We ran optB88-vdW on Hf2ZrPd4As4 (hafnium zirconium palladium arsenide) in #121 and found that its calculated VBM–CBM gap is 0.55 eV.
In the lab, PdSe2 (puckered pentagonal layered, Pbca) shows a band gap of 0.7 eV (film, 20 layers, UV-vis absorption). We ran rVV10 on a 2D slab of 1T-palladium diselenide in #164 (4-layer-thick film) and found that its calculated VBM–CBM gap is 0.00 eV.